Computed values

DFT (PBEsol) gives a neutral Mn interstitial in MnAu5Cu (P4/mmm) (28-atom cell) a density of states within about 0.4 eV of the Fermi level of 0.370 states/eV per atom, a spin polarisation near the Fermi level of -26.61 %, a net spin moment of the cell of 21.62 μB and a largest spin moment on one atom of 4.208 μB.

HSE06 hybrid DFT gives a S substitutional on Se (next to 1 Al and 2 In) in Al1 Cu1 In4 Se8 (P-42m) (12.5% S-doped) a theoretical widest gap near the Fermi level of 1.296 eV and a theoretical gap between filled and empty levels of 1.296 eV.

r2SCAN meta-GGA gives La3Cu3Sb4 (I-43d) a lattice constant a of 9.888 Å. In experiments on it, a = 9.83 Å.

HISS gives the (100) surface of Al1 Mn2 Si1 (I4/mmm) (film thickness 3.7 Å) (remark: doubtful: it includes the strain energy of another functional's geometry) a surface energy of 0.73 J/m².